DFT results

crystal & space group & system & experimental value & functional & remark & volume [Å³/atom] \\
\hline
NaHgPbSb & F$\bar{4}$3m & - & - & vdW-DF3-opt2 & - & 28 \\
Y$_{2}$CoNi$_{4}$Si$_{3}$ & P$\bar{4}$m2 & - & - & SOGGA & - & 14 \\
Al$_{3}$NO$_{7}$ & R3m & - & - & HSE06 hybrid DFT & - & 10 \\
La$_{3}$Fe$_{2}$O$_{7}$ & I4/mmm & - & - & MACE-MPA-0 (machine-learned potential) & - & 13 \\
β-trilithium tantalate & - & uniaxial strain ∥ [001]: +1% & unstrained Li3TaO4 (C2/c): volume 9.43 Å³/atom (293 K, diffraction) & DFT (PBEsol) & - & 9 \\
UGa2 & P6/mmm & - & volume 20.52 Å³/atom (diffraction) & PET-OMat-S (machine-learned potential) & doubtful: the cell's symmetry or starting geometry may have kept it from a lower structure & 19 \\
InBi$_{2}$Te$_{4}$ & R3m & ordering with R3m symmetry, 30% of pairs unlike & - & r2SCAN+D3(BJ) & - & 33 \\
Sr$_{2}$CoZnO$_{2}$Te$_{2}$ & P3m1 & - & - & DFT (PBEsol) & - & 22 \\
CsLiHgTe$_{2}$ & I$\bar{4}$m2 & - & - & r2SCAN meta-GGA & - & 34 \\
MgAgZn$_{2}$S$_{4}$ & Ama2 & - & - & r2SCAN+SOC & - & 21 \\
Fr$_{2}$PdF$_{5}$ & P4/mmm & under biaxial strain of +1% in the (001) plane & - & PET-MAD-S 1.6 (machine-learned potential) & - & 22 \\
Ti$_{4}$Pt$_{2}$Si$_{3}$Ge & Amm2 & - & - & DFT (PBEsol) & - & 15 \\
LiYPo$_{2}$ & R$\bar{3}$m & - & - & TM & - & 30 \\
W$_{2}$MoSe$_{4}$Te$_{2}$ & P3m1 & - & - & SevenNet-0+D3(BJ) (machine-learned potential) & - & 22 \\
Ga2AlPSe3 & Cm & - & - & HSE06 hybrid DFT & - & 24 \\
Pt$_{2}$Pd$_{3}$ & I4/mmm & - & - & AM05 & - & 15 \\
HfZr$_{2}$CrN$_{4}$ & C2 & - & - & MACE-MPA-0 (machine-learned potential) & - & 11 \\
Hf$_{3}$FeRh$_{2}$ & P4/mmm & under biaxial strain of -1.2% in the (001) plane & - & r2SCAN meta-GGA & - & 16 \\
AgAlClBr$_{3}$ & P1 & - & - & HSE06 hybrid DFT & - & 35 \\
Be$_{2}$Cd$_{3}$SSe$_{4}$ & I$\bar{4}$m2 & under biaxial strain of -1.5% in the (001) plane & - & r2SCAN meta-GGA & - & 23 \\
tin(II) selenide & P6$_{3}$/mmc & - & SnSe (Fm-3m): volume 27.27 Å³/atom (diffraction) & SevenNet-0 (machine-learned potential) & - & 28 \\
Lu$_{5}$Se$_{4}$S & I4/mmm & under biaxial strain of -1% in the (001) plane & - & PET-MAD-S 1.6 (machine-learned potential) & - & 21 \\
ScAuPd$_{4}$ & F$\bar{4}$3m & - & - & HISS & - & 17 \\
MgCu$_{4}$In & F$\bar{4}$3m & - & - & DFT (PBEsol) & - & 14 \\